First-principles data

[rigid-ion Morse (force field)] Mg3ZnO4 [R-3m]: Voigt–Reuss–Hill shear modulus = 103.6 GPa, VRH Young's modulus = 259.2 GPa, energy relative to the Pm-3m phase = -1.58 meV atom⁻¹
[Stillinger-Weber (force field)] CdZnS2 [R3m]: Voigt–Reuss–Hill shear modulus = 38.48 GPa, VRH Young's modulus = 99.34 GPa, C11 = 139.1 GPa, C12 = 51.79 GPa, C13 = 48.93 GPa, C33 = 135.3 GPa
[PET-OMat-S (machine-learned potential)] EuBa2Si6 [P-3m1]: Voigt–Reuss–Hill shear modulus = 30.05 GPa, VRH Young's modulus = 75.81 GPa, C11 = 99.76 GPa, C12 = 46.91 GPa, C13 = 32.51 GPa, C33 = 67.74 GPa
[PET-MAD-S 1.6 (machine-learned potential)] B2 MgAu [Pm-3m]: Voigt–Reuss–Hill shear modulus = 29.06 GPa, VRH Young's modulus = 77.34 GPa, C11 = 92.19 GPa, C12 = 68.06 GPa, C44 = 51.61 GPa, Hill-averaged Poisson ratio = 0.331
[MACE-MPA-0 (machine-learned potential)] LaScAl2O6 [P-3m1]: Voigt–Reuss–Hill shear modulus = 63.41 GPa, VRH Young's modulus = 167.2 GPa, C11 = 192.2 GPa, C12 = 114.1 GPa, C13 = 134.7 GPa, C33 = 258.8 GPa
[MACE-MPA-0 (machine-learned potential)] cubic cadmium fluoride: Voigt–Reuss–Hill shear modulus = 23.21 GPa, VRH Young's modulus = 63.96 GPa, C11 = 149.9 GPa, C12 = 55.99 GPa, C44 = 13.88 GPa, Hill-averaged Poisson ratio = 0.378 [experiment: shear modulus = 33.01 GPa (fluorite, 295 K, Hill average of single-crystal constants, ultrasonic pulse), C11 = 184 GPa (fluorite, single crystal, 295 K), C12 = 66.2 GPa (fluorite, single crystal, 295 K), C44 = 21.8 GPa, Poisson's ratio = 0.36 (fluorite, 295 K, Hill average of single-crystal constants, ultrasonic pulse)]
[GFN1-xTB (tight binding)] W [Im-3m]: Voigt–Reuss–Hill shear modulus = 140.7 GPa, VRH Young's modulus = 362.1 GPa, C11 = 424.7 GPa, C12 = 212.7 GPa, C44 = 170.1 GPa, Hill-averaged Poisson ratio = 0.287 [experiment: shear modulus = 160.6 GPa (bcc), Young's modulus = 407 GPa (bcc, 293 K), C11 = 517 GPa (bcc, single crystal), C12 = 206 GPa (single crystal), C44 = 151.5 GPa (single crystal), Poisson's ratio = 0.28 (bulk)]
[GFN1-xTB (tight binding)] Al3GaIn2P6 [P3m1]: Voigt–Reuss–Hill shear modulus = 31.83 GPa, VRH Young's modulus = 82.96 GPa, C11 = 114.5 GPa, C12 = 50.10 GPa, C13 = 40.01 GPa, C33 = 144.3 GPa